Computed values

Within GGA-PBEsol, Zn2Mn3O8 in C2/m is found to have a net magnetic moment μ of 0.69 μ_B/atom.
Mg4ZrN4 in P-43m, no. 215 (+1.5% biaxial strain parallel to (001)) was studied in GGA-PBEsol, where its effective mass of electrons equals 0.37 m₀.
Li6CSe in P-6m2 (at 3 GPa) was studied in GGA-PBEsol, where its average volume per atom equals 12.1 Å³ per atom.
Li2VSe2 in I222 was studied in r²SCAN, where its density of states within about 0.4 eV of the Fermi energy equals 0.206 states/eV per atom, its spin polarization around the Fermi energy equals 75.10 % and its maximum local spin moment equals 2.545 μ_B.
As measured, MgV2O4 (Fd-3m) has a volume of 10.66 Å³/atom (diffraction). MgV2O4 in Imma was studied in GGA-PBE, where its average volume per atom equals 10.7 Å³ per atom.
TiSi3O8 in P-4m2, no. 115 (Pmm2 ordering) was studied in PBEsol+U, where its ΔE relative to the P-4m2 configuration equals 0.000 meV per atom.
Mg3O2S in P-3m1, no. 164 was studied in revTPSS, where its effective mass of electrons equals 0.27 m₀.
Sc4AlGaN6 in P4/nmm, no. 129 (+0.75% biaxial strain parallel to (100)) was studied in GGA-PBEsol, where its lattice constant c equals 26.33 angstrom, its volumetric mass density equals 4.676 g/cm3, its mean nearest-neighbour (NN) spacing equals 2.138 angstrom, its minimum first-shell distance around Sc equals 2.119 angstrom, its longest center-to-vertex distance in the Sc coordination polyhedron equals 2.329 angstrom and its strain perpendicular to the (100) plane equals -0.340 %.
Within GGA-PBE, CrVP2 in Imm2, no. 44 is found to have a volumetric mass density of 5.321 g/cm3, a mean nearest-neighbour (NN) spacing of 2.356 angstrom, a cell parameter a of 3.081 angstrom, a length of lattice vector b of 3.148 angstrom, a lattice constant c of 10.61 angstrom and a mean Cr-site bond distance (CN = 6) of 2.353 angstrom.
Ga3P2Sb in I-4m2, no. 119 was studied in r²SCAN, where its Hill-averaged shear modulus GH equals 46.64 GPa, its Young's modulus (Voigt–Reuss–Hill average) equals 115.9 GPa, its elastic stiffness c11 equals 146.8 GPa, its elastic stiffness c12 equals 26.16 GPa and its elastic stiffness c13 equals 52.78 GPa.
Within PW91, KTlI2 in P-3m1, no. 164 is found to have an effective mass of electrons of 0.36 m₀.
HfMoWTiO8 in Pmmm, no. 47 was studied in LAK, where its net magnetic moment μ equals 0.33 μ_B/atom.
Within GGA-PBEsol, WMoCSi in P3m1, no. 156 is found to have a frequency of the lowest Γ-point optical mode (negative values denote imaginary frequencies) of 168.7 cm^-1.
Within DFT-LDA, WRuC in R3m is found to have a density of states within about 0.2 eV of the Fermi energy of 0.616 states/eV per atom and an average vF of 3.375 10⁵ m/s.
Ga3AlIn2N6 in P31m (+3% uniaxial strain along [1-100]) was studied in r²SCAN, where its mean strain normal to the load axis equals -0.813 %.
Fe3Mn6GeSi2 in P-3m1, no. 164 (-2.25% biaxial (0001) strain at constant perpendicular cell length) was studied in GGA-PBEsol, where its net magnetic moment μ equals 0.54 μ_B/atom.